Pb3STeSe (space group C2/m), ε_biax = +1.2% in the (100) plane / r2SCAN+rVV10 / mean atomic volume: 30.0 Å3/atom
Ag3Sn2Sb (space group P4/mmm) / PBEsol / mean atomic volume: 21.2 Å3/atom
Zr3Rh2Ga4 (space group P-6) / HSE06 / mean atomic volume: 17.1 Å3/atom
Ni2B (space group I4/mcm), +0.5% uniaxial strain along [001] / AM05 / mean atomic volume: 8.5 Å3/atom [lab value: unstrained Ni2B (I4/mcm): volume = 8.82 Å³/atom (diffraction)]